Q: What does PBE+D3(BJ) give for SeS [P2] (at 1.5 GPa)?
A: The calculated smallest direct gap is 0.750 eV.

Task: estimate the vdW-DF-C09 result for Pb3AsPO8 [R3m] (at 8 GPa).
Answer: calculated smallest direct gap 3.341 eV

Q: What does HSE06@PBE give for Sr2ZnWO6 [P21/c] (-2% biaxial strain in the (001) plane)?
A: The calculated smallest direct gap is 4.997 eV.

Q: What does mBJ give for In4P3As [Amm2]?
A: The calculated smallest direct gap is 1.048 eV.

Task: estimate the B3LYP result for CeO2 [P42/mnm].
Answer: calculated smallest direct gap 4.061 eV
Measurements on CeO2 (fluorite, Fm-3m) find a smallest direct gap of 3.37 eV (powder, diffuse reflectance).

Task: estimate the HSE06 result for ZnGePSb [I212121] (remark: doubtful: the step to a band edge, which was taken from another method's bands, may not hold here).
Answer: calculated smallest direct gap 0.775 eV

Task: estimate the HSE06 result for a sheet of PtSe2.
Answer: calculated smallest direct gap 2.197 eV

Task: estimate the PBE+D3 result for Li5AgCl6 [C2/m] (+2% biaxial strain in the (010) plane).
Answer: calculated smallest direct gap 3.725 eV

Q: What does GW (G0W0@PBE) give for CdHgS2 [P-4m2] (-0.75% biaxial strain in the (001) plane)?
A: The calculated smallest direct gap is 0.715 eV.

Q: What does WC give for Ga6P5As [P3m1] (+2.25% shear strain between [0001] and [1-100])?
A: The calculated smallest direct gap is 0.932 eV.

Q: What does HSE06@PBE give for AgCl [Fm-3m] (on the lattice of AgBr)?
A: The calculated smallest direct gap is 3.820 eV.
In experiments on unstrained AgCl (Fm-3m), the smallest direct gap is 5.15 eV (single crystal, direct transition at zone centre).

Task: estimate the HSE06 result for Mg3Sb2 [Pn-3m].
Answer: calculated smallest direct gap 0.895 eV

Q: What does GW (G0W0@PBE) give for Ca2NH [P-3m1]?
A: The calculated smallest direct gap is 2.603 eV.

Task: estimate the HSE06@PBE result for NaBaBi [P-62m] (+2.25% biaxial strain in the (0001) plane, other dimensions held).
Answer: calculated smallest direct gap 0.772 eV

Q: What does HSEsol give for PbGe2SiO8 [C2]?
A: The calculated smallest direct gap is 3.175 eV.

Q: What does GW (G0W0@PBE) give for SnGeTe2 [Cm] (remark: doubtful: the step to a band edge, which was taken from another method's bands, may not hold here)?
A: The calculated smallest direct gap is 0.356 eV.